Q: What does PBE+U give for Gd4Ti3O12 [R-3, rhombohedral]?
A: The net spin moment is 1.47 μ_B/atom.

Task: estimate the GGA-PBE result for cubic SrVO3 [Pm-3m, cubic] (remark: doubtful).
Answer: net spin moment 0.07 μ_B/atom

Q: What does GGA-PBE give for Mn2RuCo [Pmmm, orthorhombic] (on the lattice of Mn2FeCo)?
A: The net spin moment is 1.06 μ_B/atom.

Q: What does TPSS give for FeCo3 [Pmm2, orthorhombic] (+0.5% biaxial strain in the (001) plane)?
A: The net spin moment is 1.81 μ_B/atom.

Q: What does r²SCAN give for CFTSe [I-42m, tetragonal] (+0.5% biaxial strain in the (001) plane)?
A: The net spin moment is 0.00 μ_B/atom.

Task: estimate the rev-vdW-DF2 result for Cr2SbBr2I [Pmm2, orthorhombic] (remark: doubtful: the k-mesh, or the interpolation on it, may be too coarse).
Answer: net spin moment 1.10 μ_B/atom

Task: estimate the PBE+U result for Sb2Fe2Al2O9 [Pbam, orthorhombic].
Answer: net spin moment 0.00 μ_B/atom

Q: What does rSCAN give for Pb2FeNbO6 [Fm-3m] (spins ferromagnetic)?
A: The net spin moment is 0.50 μ_B/atom.

Task: estimate the WC result for Mg7Mn [Fm-3m, cubic] (remark: not the ground state).
Answer: net spin moment 0.45 μ_B/atom

Q: What does GGA-PBE give for EuCuP [P63/mmc, hexagonal]?
A: The net spin moment is 2.34 μ_B/atom.

Q: What does LDA (VWN) give for MnPtTe2 [P-3m1, trigonal]?
A: The net spin moment is 0.00 μ_B/atom.

Task: estimate the GGA-PBEsol result for V6O7F5 [Amm2, orthorhombic] (Amm2 order with 62% unlike pairs).
Answer: net spin moment 0.61 μ_B/atom

Q: What does WC give for rutile-type ferrous fluoride (+1% biaxial strain in the (001) plane)?
A: The net spin moment is 0.00 μ_B/atom.
When FeF2 (amorphous) is measured, the saturation moment per atom is 1.3 μB (film, approximate; saturated at high field, below 21 K, magnetization).

Task: estimate the GGA-PBE result for Cd3CoSe2S2 [Amm2] (spins alternating (001) planes).
Answer: net spin moment 0.00 μ_B/atom

Task: estimate the RPBE result for FeRu [Pm-3m].
Answer: net spin moment 0.00 μ_B/atom

Task: estimate the PW91 result for L10 iron platinum [P4/mmm, tetragonal] (+1% biaxial strain in the (001) plane, other dimensions held).
Answer: net spin moment 1.60 μ_B/atom
In the lab, unstrained FePt (P4/mmm) shows a net moment of 1.7 μB/atom.